DFT results

Compound; Space group; System; Functional; Remark; EA [eV]; lab value
lithium hexafluorohafnate(10-10) surface; P-31m; 12.9 Å slab; r2SCAN meta-GGA; -; 0.91; -
rock-salt aluminum nitride(001) surface; -; 4.0 Å slab; PBE+D4; -; 1.91; AlN (wurtzite, P63mc): electron affinity = 1.9 eV (298 K)
Ge2Sb2Se5; P-3m1; two-dimensional (2D) nanosheet, 2 layers thick; r2SCAN+rVV10; -; 4.62; -
cubic indium phosphide(110) surface; F-43m; 12.5 Å slab; HSE06@PBE; -; 3.80; electron affinity = 4.4 eV ((110) face, derived from the photoelectric threshold)
indium nitride; -; slab cut parallel to the (10-10) plane, ~12 Å thick, outermost In replaced by B; DFT-LDA; -; 5.66; -
GeTiO3; -; two-dimensional (2D) nanosheet; DFT (PBEsol); -; 3.98; -
Bi3SbTe6; Pm; two-dimensional (2D) nanosheet, 2 layers thick; rev-vdW-DF2; -; 4.71; -
SiSn(110) surface; F-43m; d_slab = 4.3 Å, hydrogen termination; HSE06@PBE; -; 2.80; -
Al2TeSe; -; As substitutional on Se in a sheet, 1-in-9 replacement; DFT (PBEsol); doubtful; 5.06; -
Sc2GaN3(100) surface; Cmc21; 16.1 Å slab; DFT (PBEsol); -; 1.90; -
β-silicon nitride(0001) surface; -; 4.4 Å slab; AM05; -; 4.55; Si3N4 (amorphous): electron affinity = 2.1 eV
HfZrO4; Pmmn; (010) surface, 8.9 Å film; DFT (PBE); -; 1.99; -